* hexagonal-diamond Ge (space group P6_3/mmc, #194), Se_Ge defect, substitution level 1/48: PBEsol cell length a 4.016 Å, cell length c 6.603 Å, ⟨d⟩ from the doped site to its 4 NNs 2.620 Å, volumetric strain based on volume per atom 0.767 %
* W2Mo5CrN8 (space group P3m1): r2SCAN cell length a 2.824 Å, cell length c 22.66 Å
* MnNi6Ga (space group P4/mmm, #123), Fe_Ni defect (next to 4 Mn and 8 Ni), substitution level 1/24: r2SCAN cell length a 3.590 Å, cell length c 6.959 Å, ⟨d⟩ from the doped site to its 12 NNs 2.533 Å, volumetric strain based on volume per atom 0.789 %
* In3Al3P2As4 (space group P3m1, #156): HSE06 cell length a 4.112 Å, cell length c 20.24 Å
* ZrNi3Zn2 (space group P-3m1, #164), In_Zn defect (next to 8 Ni), dopant: In, 25%: r2SCAN cell length a 4.268 Å, ⟨d⟩ from the doped site to its 8 NNs 2.601 Å, volumetric strain based on volume per atom 4.266 %
* Li2TlAsI6, (11-20) thin film, around 11 Å in thickness, indices relative to the ordered structure's axes: PBEsol cell length a 8.984 Å, unit-cell edge length b 11.52 Å, avg. NN distance rNN 2.840 Å, thickness t measured between outermost atomic centres 10.04 Å
* SrMg4Zn (space group Pmma, #51): r2SCAN cell length a 8.761 Å, unit-cell edge length b 4.446 Å, cell length c 7.877 Å
* TiAu4 (space group C2/m, #12), Sb_Au defect, substitution level 1/24: r2SCAN cell length a 9.217 Å, unit-cell edge length b 4.069 Å, cell length c 6.507 Å, ⟨d⟩ from the doped site to its 12 NNs 2.958 Å, volumetric strain based on volume per atom 1.744 %
* TiAl3 (space group I4/mmm, #139), Bi_Ti defect (site 2 of 2), dopant: Bi, 25%: r2SCAN cell length a 3.896 Å, cell length c 36.72 Å, ⟨d⟩ from the doped site to its 12 NNs 3.403 Å, volumetric strain based on volume per atom 11.70 %
* Ge4Si (space group I4_1/amd, #141): r2SCAN cell length a 3.979 Å, cell length c 28.04 Å
* Mg3Tb (space group Fm-3m): PBEsol cell length a 7.269 Å, volumetric mass density 4.010 g/cm3, avg. NN distance rNN 3.147 Å, min. internuclear distance 3.147 Å; vs lab value: a = 7.296 Å (BiF3 type)
* Ag2ClF2 (space group Fddd), Br substituting for Cl, 1 in 6: r2SCAN cell length a 7.746 Å, unit-cell edge length b 9.065 Å, cell length c 9.667 Å, ⟨d⟩ from the doped site to its 2 NNs 2.550 Å, volumetric strain based on volume per atom 0.884 %
* L12 TiPd3, Na_Ti defect, dopant: Na, 11.1%: r2SCAN cell length a 3.901 Å, ⟨d⟩ from the doped site to its 12 NNs 2.824 Å, volumetric strain based on volume per atom 0.615 %
* La2MnAuN (space group P4/mmm, #123): r2SCAN cell length a 5.263 Å, cell length c 3.913 Å
* MgCd2Hg2Te5 (space group Imm2, #44): HSE06 cell length a 4.636 Å, unit-cell edge length b 4.636 Å, cell length c 32.59 Å, volumetric mass density 6.109 g/cm3, avg. NN distance rNN 2.828 Å, min. internuclear distance 2.800 Å
* LaTaO4 (space group Cmc21), Sc substituting for Ta, 1 in 4: HSE06 cell length a 3.931 Å, unit-cell edge length b 14.51 Å, cell length c 5.775 Å, ⟨d⟩ from the doped site to its 6 NNs 2.100 Å, volumetric strain based on volume per atom 0.206 %
* Ta2RuCo3 (space group P63/mmc): PBEsol cell length a 4.748 Å, cell length c 7.943 Å
* Hg4Zn2Se3Te3 (space group Pm, #6), Au_Hg defect (site 4 of 4), substitution level 1/8: r2SCAN cell length a 7.547 Å, unit-cell edge length b 4.339 Å, cell length c 10.82 Å, ⟨d⟩ from the doped site to its 4 NNs 2.683 Å, volumetric strain based on volume per atom -1.554 %
* PbB4O7 (space group Pmn2_1, #31), Ga_Pb defect, substitution level 1/4: HSE06 cell length a 10.83 Å, unit-cell edge length b 4.442 Å, cell length c 4.239 Å, ⟨d⟩ from the doped site to its 5 NNs 2.330 Å, volumetric strain based on volume per atom -0.756 %
* Pt2Pd4B (space group Fddd, #70): r2SCAN cell length a 5.738 Å, unit-cell edge length b 8.027 Å, cell length c 17.18 Å
* LaCo4Al (space group P-6m2, #187): r2SCAN cell length a 5.223 Å, cell length c 3.850 Å
* tetragonal LaVO4 (space group I41/amd), In substituting for V, 1 in 6: r2SCAN cell length a 7.448 Å, cell length c 6.699 Å, ⟨d⟩ from the doped site to its 4 NNs 2.014 Å, volumetric strain based on volume per atom 1.895 %
* ilmenite-type SnTiO3 (space group R-3): r2SCAN+rVV10 cell length a 5.061 Å, cell length c 20.54 Å, volumetric mass density 4.692 g/cm3, avg. NN distance rNN 1.959 Å, mean layer spacing 6.846 Å; vs lab value: a = 5.075 Å (powder X-ray diffraction)
* NbGaF6 (space group P-1): PBEsol cell length a 5.759 Å, unit-cell edge length b 5.759 Å, volumetric mass density 2.974 g/cm3, avg. NN distance rNN 1.989 Å, average nearest-neighbor distance around Nb (CN = 6) 1.907 Å